Calculated properties

Q: What does r2SCAN+rVV10 give for Ba₂SnSe₂S₂ in P2₁/m?
A: The dE_g/dP is -28.2 meV/GPa, the calculated change in band gap per unit volumetric strain is 0.92 eV, the calculated direct-gap volume deformation potential aV is 0.92 eV and the bulk modulus (K) is 32.5 GPa.

Experimentally, Sn3N4 (Fd-3m) has a bulk modulus of 149 GPa (γ, spinel, equation of state).
Q: What does DFT (r2SCAN) give for spinel Sn3N4 in Fd-3m?
A: The dE_g/dP is 52.5 meV/GPa, the calculated change in band gap per unit volumetric strain is -9.85 eV, the calculated direct-gap volume deformation potential aV is -9.85 eV and the bulk modulus (K) is 188 GPa.

Q: What does r2SCAN+U give for V₂O₃F₂ in P-1?
A: The dE_g/dP is -60.6 meV/GPa, the calculated change in band gap per unit volumetric strain is 3.88 eV, the calculated direct-gap volume deformation potential aV is 3.38 eV, the relative change in magnetic moment per unit volumetric strain, (dM/M)/(dV/V) is -0.07 and the bulk modulus (K) is 64.0 GPa.

Task: estimate the DFT (r2SCAN) result for Cs₂KRhF₆ in Fm-3m.
Answer: dE_g/dP 35.7 meV/GPa, calculated change in band gap per unit volumetric strain -1.45 eV, calculated direct-gap volume deformation potential aV -1.45 eV and bulk modulus (K) 40.8 GPa

Q: What does r2SCAN+rVV10 give for KCaBr3 in Pnma?
A: The dE_g/dP is 137 meV/GPa, the calculated change in band gap per unit volumetric strain is -2.90 eV, the calculated direct-gap volume deformation potential aV is -2.90 eV and the bulk modulus (K) is 21.1 GPa.

Q: What does r2SCAN+rVV10 give for ordered Mg₀.₂₅Cd₀.₇₅Se in P-43m?
A: The dE_g/dP is 53.8 meV/GPa, the calculated change in band gap per unit volumetric strain is -2.86 eV, the calculated direct-gap volume deformation potential aV is -2.86 eV and the bulk modulus (K) is 53.1 GPa.

In experiments on SnO (P4/nmm), the bulk modulus is 35 GPa.
Task: estimate the r2SCAN+rVV10 result for SnO in Cmce.
Answer: dE_g/dP -145 meV/GPa, calculated change in band gap per unit volumetric strain 3.80 eV, calculated direct-gap volume deformation potential aV 2.24 eV and bulk modulus (K) 26.2 GPa

Q: What does DFT (r2SCAN) give for NaYMgWO₆ in P2₁?
A: The dE_g/dP is 12.0 meV/GPa, the calculated change in band gap per unit volumetric strain is -1.69 eV, the calculated direct-gap volume deformation potential aV is -1.77 eV and the bulk modulus (K) is 141 GPa.

Q: What does r2SCAN+U give for Mg₂CoF₆ in R3?
A: The dE_g/dP is -3.7 meV/GPa, the calculated change in band gap per unit volumetric strain is 0.25 eV, the calculated direct-gap volume deformation potential aV is 0.39 eV, the relative change in magnetic moment per unit volumetric strain, (dM/M)/(dV/V) is -0.01 and the bulk modulus (K) is 66.9 GPa.

Q: What does r2SCAN+U give for WO(PO₄) in Pna2₁?
A: The dE_g/dP is 1.0 meV/GPa, the calculated change in band gap per unit volumetric strain is -0.07 eV, the calculated direct-gap volume deformation potential aV is -0.25 eV, the relative change in magnetic moment per unit volumetric strain, (dM/M)/(dV/V) is 0.15 and the bulk modulus (K) is 67.7 GPa.

Q: What does r2SCAN+rVV10 give for Rb₂P₃ in Fmmm?
A: The dE_g/dP is -26.7 meV/GPa, the calculated change in band gap per unit volumetric strain is 0.51 eV, the calculated direct-gap volume deformation potential aV is 0.51 eV and the bulk modulus (K) is 19.2 GPa.

Q: What does r2SCAN+U give for Mn₃Cr₂Ge₃O₁₂ in Ia-3d?
A: The dE_g/dP is 11.2 meV/GPa, the calculated change in band gap per unit volumetric strain is -1.69 eV, the calculated direct-gap volume deformation potential aV is -1.69 eV, the relative change in magnetic moment per unit volumetric strain, (dM/M)/(dV/V) is 0.03 and the bulk modulus (K) is 151 GPa.

Task: estimate the r2SCAN+rVV10 result for ordered W₀.₅Mo₀.₅S₂ in P-6m2.
Answer: dE_g/dP -33.6 meV/GPa, calculated change in band gap per unit volumetric strain 1.37 eV, calculated direct-gap volume deformation potential aV -1.00 eV and bulk modulus (K) 40.9 GPa

Task: estimate the DFT (r2SCAN) result for NaBa₃Nd₃Si₆O₂₀ in Ama2 (remark: 4f levels left out).
Answer: dE_g/dP 47.5 meV/GPa, calculated change in band gap per unit volumetric strain -4.37 eV, calculated direct-gap volume deformation potential aV -4.17 eV and bulk modulus (K) 92.0 GPa

Task: estimate the r2SCAN+rVV10 result for K2CuSb in Cmcm.
Answer: dE_g/dP -11.8 meV/GPa, calculated change in band gap per unit volumetric strain 0.25 eV, calculated direct-gap volume deformation potential aV 0.45 eV and bulk modulus (K) 20.9 GPa

Task: estimate the DFT (r2SCAN) result for CaZnSnF6 in P312.
Answer: dE_g/dP -85.9 meV/GPa, calculated change in band gap per unit volumetric strain 5.24 eV, calculated direct-gap volume deformation potential aV 5.20 eV and bulk modulus (K) 60.9 GPa

Task: estimate the r2SCAN+rVV10 result for Ba3Al3As5 in R-3c.
Answer: dE_g/dP -26.7 meV/GPa, calculated change in band gap per unit volumetric strain 1.07 eV, calculated direct-gap volume deformation potential aV 0.82 eV and bulk modulus (K) 40.2 GPa

Q: What does r2SCAN+rVV10 give for C₁₀H₆N₂S₂ in C2/c?
A: The dE_g/dP is -158 meV/GPa, the calculated change in band gap per unit volumetric strain is 2.11 eV, the calculated direct-gap volume deformation potential aV is 1.80 eV and the bulk modulus (K) is 13.4 GPa.

Task: estimate the DFT (r2SCAN) result for NaScP₂O₇ in P2₁/c.
Answer: dE_g/dP 69.1 meV/GPa, calculated change in band gap per unit volumetric strain -4.16 eV, calculated direct-gap volume deformation potential aV -4.01 eV and bulk modulus (K) 60.2 GPa

Task: estimate the r2SCAN+rVV10 result for ordered CdTe₀.₅S₀.₅ in I-42d.
Answer: dE_g/dP 55.0 meV/GPa, calculated change in band gap per unit volumetric strain -2.85 eV, calculated direct-gap volume deformation potential aV -2.85 eV and bulk modulus (K) 51.8 GPa

Q: What does DFT (r2SCAN) give for tetragonal AgO?
A: The dE_g/dP is -28.3 meV/GPa, the calculated change in band gap per unit volumetric strain is 2.32 eV, the calculated direct-gap volume deformation potential aV is 0.21 eV and the bulk modulus (K) is 81.8 GPa.

Task: estimate the r2SCAN+rVV10 result for CuSb2F12 in P-1.
Answer: dE_g/dP -40.6 meV/GPa, calculated change in band gap per unit volumetric strain 1.13 eV, calculated direct-gap volume deformation potential aV 1.17 eV, relative change in magnetic moment per unit volumetric strain, (dM/M)/(dV/V) 0.06 and bulk modulus (K) 28.0 GPa

Task: estimate the DFT (r2SCAN) result for Ca2TiSnSi2O10 in P-1.
Answer: dE_g/dP 24.1 meV/GPa, calculated change in band gap per unit volumetric strain -2.89 eV, calculated direct-gap volume deformation potential aV -2.99 eV and bulk modulus (K) 120 GPa

Task: estimate the r2SCAN+U result for MgW₄O₁₂ in P1.
Answer: dE_g/dP -49.5 meV/GPa, calculated change in band gap per unit volumetric strain 5.22 eV, calculated direct-gap volume deformation potential aV 5.35 eV, relative change in magnetic moment per unit volumetric strain, (dM/M)/(dV/V) 0.15 and bulk modulus (K) 106 GPa

Task: estimate the DFT (r2SCAN) result for LaCoN3 in P-1.
Answer: dE_g/dP -30.9 meV/GPa, calculated change in band gap per unit volumetric strain 1.90 eV, calculated direct-gap volume deformation potential aV 1.05 eV, relative change in magnetic moment per unit volumetric strain, (dM/M)/(dV/V) 10.5 and bulk modulus (K) 61.6 GPa

Task: estimate the r2SCAN+U result for La₂NiO₄ in I4/mmm.
Answer: dE_g/dP -34.6 meV/GPa, calculated change in band gap per unit volumetric strain 5.52 eV, calculated direct-gap volume deformation potential aV 4.65 eV, relative change in magnetic moment per unit volumetric strain, (dM/M)/(dV/V) 0.11 and bulk modulus (K) 159 GPa

Task: estimate the r2SCAN+rVV10 result for LiPdCl₄ in P-1.
Answer: dE_g/dP -28.4 meV/GPa, calculated change in band gap per unit volumetric strain 0.60 eV, calculated direct-gap volume deformation potential aV 0.67 eV, relative change in magnetic moment per unit volumetric strain, (dM/M)/(dV/V) 0.10 and bulk modulus (K) 21.1 GPa

Q: What does DFT (r2SCAN) give for ScNbIr₂Sb₂ in Pmn2₁?
A: The dE_g/dP is -2.8 meV/GPa, the calculated change in band gap per unit volumetric strain is 0.45 eV, the calculated direct-gap volume deformation potential aV is -0.11 eV and the bulk modulus (K) is 160 GPa.

Task: estimate the r2SCAN+rVV10 result for SnSb₄Se₇ in P-3m1.
Answer: dE_g/dP -133 meV/GPa, calculated change in band gap per unit volumetric strain 4.54 eV, calculated direct-gap volume deformation potential aV 4.54 eV and bulk modulus (K) 34.1 GPa

In the lab, AlF3 (R-3c) shows a bulk modulus of 53.06 GPa (powder, 295 K, diamond-anvil X-ray diffraction).
Q: What does DFT (r2SCAN) give for rhombohedral AlF₃?
A: The dE_g/dP is 160 meV/GPa, the calculated change in band gap per unit volumetric strain is -6.10 eV, the calculated direct-gap volume deformation potential aV is -6.10 eV and the bulk modulus (K) is 38.2 GPa.

Q: What does r2SCAN+rVV10 give for Mg₃In₂S₆ in R3?
A: The dE_g/dP is 19.5 meV/GPa, the calculated change in band gap per unit volumetric strain is -0.76 eV, the calculated direct-gap volume deformation potential aV is -0.76 eV and the bulk modulus (K) is 39.1 GPa.

Task: estimate the DFT (r2SCAN) result for BaMgCr2O8 in P-3m1.
Answer: dE_g/dP 4.4 meV/GPa, calculated change in band gap per unit volumetric strain -0.28 eV, calculated direct-gap volume deformation potential aV -0.28 eV and bulk modulus (K) 63.1 GPa